First-principles data

| Crystal | Symmetry | Case | Functional | Result | lab value |
|---|---|---|---|---|---|
| Sr2GeSi2O8 | No. 100 | - | GGA-PBE | theoretical density 4.014 g/cm³; mean nearest-neighbor separation 1.795 Å; unit-cell parameter a 8.289 Å; cell parameter along the c axis 5.202 Å | - |
| InScN2 | No. 122 | - | GGA-PBEsol | theoretical density 5.252 g/cm³; mean nearest-neighbor separation 2.110 Å; unit-cell parameter a 4.901 Å; cell parameter along the c axis 9.889 Å; smallest separation between any indium atom and another atom 2.167 Å | - |
| HfSnO4 | No. 8 | - | GGA-PBEsol | theoretical density 7.009 g/cm³; mean nearest-neighbor separation 1.988 Å; unit-cell parameter a 13.01 Å; length of lattice vector b 3.966 Å; cell parameter along the c axis 6.931 Å; β (conventional cell) 106.8 deg | - |
| SmCa | No. 123 | - | GGA-PBEsol | theoretical density 4.194 g/cm³; mean nearest-neighbor separation 3.647 Å; unit-cell parameter a 3.647 Å; cell parameter along the c axis 5.667 Å; Ca-site bond length averaged over the 12 nearest neighbours 3.770 Å | - |
| Pd3Cu3Sn2 | No. 160 | - | GGA-PBE | theoretical density 9.932 g/cm³; mean nearest-neighbor separation 2.640 Å; unit-cell parameter a 4.441 Å; cell parameter along the c axis 21.95 Å; average first-shell bond length around the Pd site 2.889 Å | - |
| Hf3ReS8 | No. 25 | - | PBE+D3(BJ) | theoretical density 6.732 g/cm³; mean nearest-neighbor separation 2.482 Å; unit-cell parameter a 3.386 Å; length of lattice vector b 12.03 Å; cell parameter along the c axis 5.924 Å; Hf-site bond length averaged over the 6 nearest neighbours 2.537 Å | - |
| Cd5Zn2O7 | No. 12 | - | GGA-PBEsol | theoretical density 7.955 g/cm³; mean nearest-neighbor separation 2.187 Å; unit-cell parameter a 10.12 Å; length of lattice vector b 4.617 Å; cell parameter along the c axis 7.266 Å; β (conventional cell) 98.03 deg | - |
| antimony (Sb) | No. 194 | - | GGA-PBEsol | theoretical density 7.735 g/cm³; mean nearest-neighbor separation 3.273 Å; unit-cell parameter a 3.393 Å; cell parameter along the c axis 5.243 Å; smallest separation between any antimony atom and another atom 3.273 Å | a = 3.33, c = 5.23 Å (diffraction); Sb (R-3m): density = 6.691 g/cm³ (at STP) |
| bismuth antimonide (BiSb) | No. 194 | - | GGA-PBEsol | theoretical density 8.719 g/cm³; mean nearest-neighbor separation 3.163 Å; unit-cell parameter a 4.338 Å; cell parameter along the c axis 7.729 Å; smallest separation between any bismuth atom and another atom 3.163 Å | BiSb (R-3m): density = 8.392 g/cm³ (284.15 K, specific gravity of Bi-Sb alloy) |
| cobalt ferrite (CoFe2O4) | No. 227 | +1.5% biaxial strain in the (001) plane | GGA-PBEsol | theoretical density 6.004 g/cm³; mean nearest-neighbor separation 1.901 Å; distance from cobalt to the closest atom in its first coordination shell 1.895 Å; distance from Co to its farthest first-shell neighbor 1.895 Å; perpendicular strain ε⊥ along the (001) normal -2.203 % | unstrained CoFe2O4 (spinel, Fd-3m): density = 5.27 g/cm³ (X-ray density) |
| SnMoTe4 | No. 10 | - | r²SCAN+rVV10 | theoretical density 6.916 g/cm³; mean nearest-neighbor separation 2.764 Å; unit-cell parameter a 6.245 Å; length of lattice vector b 3.726 Å; cell parameter along the c axis 7.506 Å; β (conventional cell) 94.69 deg | - |
| Cd3ZnSSe3 | No. 6 | - | GGA-PBE | theoretical density 5.155 g/cm³; mean nearest-neighbor separation 2.530 Å; unit-cell parameter a 6.954 Å; length of lattice vector b 4.238 Å; cell parameter along the c axis 7.340 Å; β (conventional cell) 90.15 deg | - |